Calculated properties

Crystal; Space group; Case; Functional; Result; measured
InSb4Te7; P-3m1; -0.8% biaxial strain in the (0001) plane; OFR2; calculated Eg 0.00 eV; -
Heusler TiCo2Sn; Fm-3m; -; PET-OMat-S (machine-learned potential); mean atomic volume 14.1 Å3/atom; volume = 14.02 Å³/atom (diffraction)
SrPtNi4; P-6m2; -; r²SCAN; net magnetization 0.44 μB per atom; -
Ba3Au2P4; C2/m; -; PET-OMat-S (machine-learned potential); mean atomic volume 25.7 Å3/atom; -
YScCTe; P63mc; -; HSE; mean atomic volume 20.2 Å3/atom; -
PbMnCdF6; P312; same cell size and shape as PbMnZnF6; GGA-PBEsol; net magnetization 0.56 μB per atom; -
Ag2MgSiTe4; I-4; -; GGA-PBEsol; mean atomic volume 30.4 Å3/atom; -
MgCd2HgTe4; P3m1; P3m1 atomic arrangement with 30% mixed pairs; BEEF-vdW; total energy with respect to the P3m1 configuration with 20% unlike-atom pairs -0.501 meV atom⁻¹; -
HfC12; Fm-3m; -; PET-OMAD-S (machine-learned potential); ΔHf 2.09 eV atom⁻¹; -
WTaCo3Ir; R3m; -; HSE; DOS within ~0.2 eV of EF 0.514 states/eV per atom; -
BiSF; P63mc; -; HSE06+D3(BJ); calculated Eg^dir 2.643 eV; -
Sr4Hf3RuO12; P4/mmm; same cell size and shape as Ba4Hf3RuO12; BEEF-vdW; net magnetization 0.11 μB per atom; -